r2SCAN+rVV10 run on CeTeCl (Pnma) finished: bulk modulus = 62 GPa
r2SCAN run on NiCu₃Al₈ (Pm3̄m) finished: density = 4.15 g/cm³, energy above competing phases = 15 meV/atom, cohesive energy = 4.04 eV/atom, states at Fermi level = 0.30 per eV per atom
r2SCAN run on HgZrO3 (Pnma) finished: formation energy = -2.29 eV/atom
PBEsol run on Sc₂S₃ (P1̄) finished: net magnetic moment = 0.00 μB/atom
r2SCAN run on LaRuOsSi₂ (P4/nmm), (001) surface plane finished: surface energy = 1.53 J/m2
HSE06 run on K₂MgZn₅O₇ (Pmn2₁) finished: volume = 13.2 Å³/atom
r2SCAN+rVV10 run on BaPbS2 (I41/amd), (001) surface finished: surface energy = 0.39 J/m2
r2SCAN run on V3Pt4 (Amm2) finished: bulk modulus = 219 GPa
HSE06 run on LaAg₂GaSe₄ (I222) finished: volume = 24.8 Å³/atom
HSE06 run on BeSiN₂ (Pna2₁) finished: calculated least direct gap = 5.50 eV, density = 3.27 g/cm³, energy above competing phases = -139 meV/atom; vs measured: BeSiN2 (wurtzite, P63mc): density = 3.24 g/cm³ (calculated from lattice parameters, X-ray)
HSE06 run on BaAl₂HfO₆ (P1̄) finished: calculated band gap = 6.53 eV
r2SCAN run on Na₆MgScAl₃SnO₁₂ (C2), (132) surface plane finished: surface energy = 0.83 J/m2
r2SCAN+D4 run on claudetite I (As₂O₃) finished: bulk modulus = 20 GPa; vs measured: bulk modulus = 21 GPa (synchrotron powder diffraction in helium to 30 GPa)
derived from HSE06, and from the study of self-trapping (r2SCAN, with the carrier's self-interaction removed), with any spin-orbit correction run on BiSc₂SbO₆ (R3) finished: calculated band gap, with any spin-orbit shift, less the depth of the self-trapped hole's level = 2.54 eV
r2SCAN+rVV10 run on HgBe₂Te₃ (I4̄m2) finished: calculated least direct gap = 1.54 eV
HSE06 run on CdBeS₂ (I4̄2d) finished: complexity factor of the holes in HSE06 = 1.1, hole mass in HSE06, in the lightest direction = 0.72 mₑ, hole mass in HSE06, in the heaviest direction = 0.87 mₑ, least vertical distance from the holes' band to the next, near its edge, in HSE06 = 0.07 eV, assured complexity factor of the holes in HSE06 = 1.1, assured density-of-states mass of the holes in HSE06 = 0.85 mₑ
r2SCAN run on TaMoAu (C2/m) finished: shear modulus = 48 GPa, Young's modulus = 134 GPa
HSE06 run on PtSnI₆ (R3̄) finished: calculated band gap = 0.59 eV
r2SCAN run on TiRuO₄ (Cmmm) finished: shear modulus = 110 GPa, Young's modulus = 288 GPa
r2SCAN run on HfZr₃O₆ (Cmm2), (201) surface plane finished: surface energy = 1.62 J/m2
r2SCAN+rVV10 run on Rh3SbTe2 (P63/mmc) finished: volume = 21.4 Å³/atom
r2SCAN run on K₂Sc₆Se₃S₆ (P3̄1m) finished: formation energy = -2.02 eV/atom
r2SCAN+rVV10 run on CsNa2As (Pmmn) finished: density = 3.18 g/cm³, energy above competing phases = 4 meV/atom, cohesive energy = 2.04 eV/atom
r2SCAN+rVV10 run on Ca₈O₇(O₂) (Immm), (103) surface plane finished: surface energy = 1.37 J/m2
r2SCAN run on Gd₃BiO₃ (C2/m) finished: volume = 19.6 Å³/atom
PBEsol run on Mo₂ZnN (P6₃/mmc) finished: density = 9.04 g/cm³, energy above competing phases = 146 meV/atom, states at Fermi level = 0.61 per eV per atom
DD-RSH-CAM run on Dy₃Al₅O₁₂ (Ia3̄d) (remark: 4f levels left out) finished: calculated band gap = 8.03 eV
the study of doping limits (r2SCAN+rVV10, against HSE06's band edges) run on KAc₃GeTe₃ (I4₁32) finished: p-type doping limit above the valence-band top = 0.74 eV, n-type doping limit below the conduction-band bottom = -0.85 eV
r2SCAN run on MoPt₅Si (P4/mmm) finished: formation energy = -0.45 eV/atom
r2SCAN run on W₃Si₄ (I4/mmm), (110) surface plane finished: surface energy = 2.39 J/m2
HSE06 run on Li2AgGaSiS5 (P21) finished: calculated band gap = 3.56 eV
r2SCAN+rVV10 run on KY2AsTe2 (P-3m1) finished: volume = 30.9 Å³/atom